Formula, Symmetry, Method, Volume per atom [Å3/atom], experiment
V2MoO8, Cmm2, r2SCAN+rVV10, 12.9, volume = 13.18 Å³/atom (diffraction)
BiAs2Te3, P-3m1, r2SCAN+rVV10, 29.2, -